Simulation summary

When Al2ScB6 in P6/mmm is calculated with DFT (LDA), the density of states within about 0.2 eV of the Fermi level is 0.181 states/eV per atom.

We ran hybrid DFT (HSE06) on InCdAg3Au4 in P-1 (67% unlike-species pairs, P-1 ordering) and found that its calculated band gap is 0.00 eV.

We ran PET-OMAD-S (machine-learned potential) on In2AlAs3 in P-3m1 and found that its shear modulus (Hill average) is 28.27 GPa, its Young's modulus (Hill average) is 74.61 GPa, its Poisson's ratio (Hill average) is 0.320, its longitudinal speed of sound in a polycrystal is 4.105 km/s, its transverse speed of sound in a polycrystal is 2.114 km/s and its elastic Debye temperature is 255.2 K.

When SnPbSe2 in Amm2 (+2% [010] uniaxial strain) is calculated with r2SCAN+rVV10, the energy relative to the unstrained cell is 1.983 meV/atom and the uniaxial stress, positive in tension is 1.183 GPa.

We ran hybrid DFT (HSE06) on Al3In2AsP4 in R3m (+1.6% (0001) biaxial strain) and found that its strain normal to the (0001) plane is -0.832 %.

We ran DFT (r2SCAN) on CdPb3Se2Te2 in R3m and found that its energy of formation is -0.56 eV per atom.

When distrontium iridium tetroxide in I4/mmm is calculated with BEEF-vdW, the density of states within about 0.2 eV of the Fermi level is 0.512 states/eV per atom, the spin polarisation near the Fermi level is -11.45 % and the largest spin moment on one atom is 0.338 μB. In experiments on Sr2IrO4 (tetragonal layered perovskite, I41/acd), the ordered moment is 0.36 μB (single crystal, for Ir, single-crystal neutron scattering).

We ran DFT (r2SCAN) on TiSc3N2 in P63/mmc (under 6 GPa pressure) and found that its density of states within about 0.4 eV of the Fermi level is 0.633 states/eV per atom.

We ran r2SCAN+D3(BJ) on C2H4N2S2 in P21/c (under 4 GPa pressure) (remark: doubtful) and found that its lattice constant b is 7.348 Å and its lattice constant c is 7.876 Å.

When AlIn3P2Sb2 in Cm is calculated with DFT (r2SCAN), the mean electron mass is 0.07 electron masses.

We ran HSE06+D3 on Al4Ga4Te3SeS4 in P3m1 and found that its calculated smallest direct gap is 1.792 eV.

We ran vdW-DF-C09 on CrCoY2O6 in R-3 and found that its net moment is 0.30 μB per atom.

We ran DFT (r2SCAN) on GaHgSbS in R3m and found that its volume is 27.6 Å³ per atom.

We ran MS1 on Bi2ZnAuLa in P3m1 and found that its calculated band gap is 0.00 eV.

When ZnNaAgSiTe4 in I-4 is calculated with SCAN+rVV10, the energy of formation is -0.27 eV per atom.

When alpha-nitrogen in Pa-3 is calculated with SCAN+rVV10, the volume is 19.0 Å³ per atom.